Calculated properties

compound  space group  case  theory  result  measured
rock-salt NaBr  Fm-3m  -  AFQMC  volume 25.9 Å³ per atom  volume 26.64 Å³/atom (diffraction)
trigonal Zn2Cd4SeTe5  P3m1  under biaxial strain of -3% in the (0001) plane  DFT-r2SCAN  total energy per atom referenced to zero strain 15.02 meV atom⁻¹; average in-plane stress (tensile positive) -2.595 GPa  -